* SnSi2O6 (space group C2): rigid-ion Morse (force field) volume 15 Å³ per atom
* Hf3Ge3N8 (space group R3): PBE0 calculated electronic band gap 3.2 eV
* FeCoNi (space group P2/m): PBEsol total magnetic moment per atom 1.7 μB per atom [experimental value: Fe0.3333Co0.3333Ni0.3333 (alloy, Fm-3m): saturation moment per atom = 1.7 μB (5 K, SQUID magnetometry)]
* TaNbP2 (space group Imm2): PET-MAD-S 1.6 (machine-learned potential) bulk modulus 170 GPa
* Ag3VO4 (space group P-1), +1% biaxial strain in the (001) plane: PBEsol (remark: doubtful: it relaxed to a cell whose proportions differ from the given one's by over 8%) calculated electronic band gap 0.8 eV
* SnGeSi2O8 (space group C2): LDA (remark: doubtful: it relaxed to a cell whose proportions differ from the given one's by over 8%) directionally averaged hole effective mass (harmonic mean) 2.619 m₀, shear modulus (VRH average) 18.40 GPa, Young's modulus (Voigt–Reuss–Hill average) 44.75 GPa
* PtPdGe2 (space group P2_1/m): LDA calculated electronic band gap 0.0 eV
* HfZrN2 (space group P4/mmm), -1% biaxial strain in the (001) plane: PBEsol lowest ω_opt(Γ) (< 0 if imaginary) 180.1 cm-1
* IrNiGe2 (space group Pmc2_1): RPBE mean density of states in a window of roughly ±0.2 eV centred on EF 0.298 states/eV per atom
* TiNbWN3 (space group P3m1): PBEsol mean density of states in a window of roughly ±0.2 eV centred on EF 0.419 states/eV per atom
* Zr2Ni (space group I4/mcm): PBEsol unit-cell parameter a 6.423 Å, c 5.147 Å, D_calc 7.542 g/cm3, avg. NN distance rNN 2.676 Å [experimental value: a = 6.49, c = 5.27 Å (CuAl2 type), density = 7.234 g/cm³ (single crystal, 293 K)]
* TaSbO5 (space group Cmmm): PET-OMAD-S (machine-learned potential) bulk modulus 131 GPa